Crystal & Space group & System & lab value & Theory & Remark & Result \\
\hline
Mg3CdZn2Se6 & P3m1 & - & - & r²SCAN & - & orientationally averaged effective hole mass (harmonic average) 0.508 m0 \\
trigonal SiGe₃ & P3m1 & - & - & PBE & - & mean atomic volume 23.1 Å³/atom \\
tetragonal PbZnTe₂ & P4̄m2 & - & - & PBEsol & doubtful: the gap is so narrow that the bands may be crossed or inverted & calculated minimum direct energy gap 1.222 eV \\
Ga4Al2P3As3 & Pm & - & - & PBEsol & - & lattice parameter a 6.800 Å; lattice parameter b 3.928 Å; unit cell dimension c 9.627 Å; crystal density 4.200 g/cm^3; mean nearest-neighbour distance 2.380 Å; β (conventional cell) 90.02 degrees \\
rhombohedral GeSb₂Se₄ & R3m & - & - & r²SCANh & - & calculated bandgap energy 0.46 eV \\
trigonal Cd₂ZnTe₃ & P3m1 & - & - & PBEsol & - & mean atomic volume 32.1 Å³/atom \\
O3-potassium chromium disulfide & - & spins alternating (0001) planes & - & r²SCAN & - & magnetic moment per atom 0.00 μB per atom \\
orthorhombic BaEuPbP₂ & Cmc2₁ & - & - & PBE+U & - & lattice parameter a 4.277 Å; lattice parameter b 19.66 Å; unit cell dimension c 7.335 Å \\
cubic Cs₃YBr₆ & Fm3̄m & at 3 GPa & - & r²SCAN & - & mean atomic volume 40.3 Å³/atom \\
tetragonal V₃Nb₂C₅ & I4/mmm & - & - & WC & - & electronic DOS in a window of about ±0.2 eV centered on the Fermi energy 0.537 states/eV per atom \\
tetragonal Ba₂TiSnO₆ & P4/mmm & - & - & LAK & - & calculated minimum direct energy gap 2.656 eV \\
tetragonal GaBP₂ & P4̄m2 & - & - & LDA & doubtful: the gap is so narrow that the bands may be inverted & CBM effective mass 0.25 m0 \\
trigonal Sc₂Ge₂Te₅ & P3̄m1 & +1.6% biaxial strain in the (0001) plane & - & LDA (VWN) & - & calculated minimum direct energy gap 0.763 eV \\
trigonal PtSeTe & P3m1 & +1% uniaxial strain along [1-100] & - & r²SCAN+D3(BJ) & - & calculated bandgap energy 0.00 eV \\
cubic Ba₂LaAsO₆ & Fm3̄m & - & - & PBEsol & - & wavenumber of the lowest-lying optical phonon at the Brillouin zone centre (negative if imaginary) 57.23 cm-1 \\
trigonal ScAlN₂ & P3̄m1 & +1.5% biaxial strain in the (0001) plane, other dimensions held & - & PBEsol & without LO-TO splitting & highest phonon wavenumber at q = 0 (without LO–TO splitting) 722 cm-1 \\
beta-copper(I) bromide & - & - & CuBr (F-43m): bulk modulus = 38.7 GPa & SevenNet-l3i5 (machine-learned potential) & - & bulk elastic modulus 46 GPa \\
rhombohedral ScGa₃B₄O₁₂ & R32 & - & - & PBE & doubtful & orientationally averaged effective hole mass (harmonic average) 2.646 m0 \\
rhombohedral Sn₃Si₂ & R3m & - & - & MACE-MPA-0 (machine-learned potential) & without LO-TO splitting & highest phonon wavenumber at q = 0 (without LO–TO splitting) 365 cm-1 \\
orthorhombic SrPbTi₂O₆ & Pmm2 & - & - & PBE & doubtful & orientationally averaged effective hole mass (harmonic average) 1.458 m0 \\
CSiO4 & P-6m2 & - & - & PBE & - & formation energy from the elements -1.64 eV atom⁻¹ \\
rhombohedral TiMo & R3̄m & - & - & WC & - & formation energy from the elements 0.17 eV atom⁻¹ \\
rhombohedral Fe₃Pb₂ & R3̄m & - & - & EAM (force field) & - & VRH shear modulus G 26.95 GPa; isotropic Young's modulus in the Voigt–Reuss–Hill (VRH) scheme 72.95 GPa; c11 116.8 GPa; c12 66.43 GPa; c13 56.91 GPa; c33 154.5 GPa \\
MgZnO2 & R-3m & +1% biaxial strain in the (0001) plane & MgZnO2 (alloy, P63mc): band gap = 4.5 eV (film) & WC & - & calculated bandgap energy 2.28 eV \\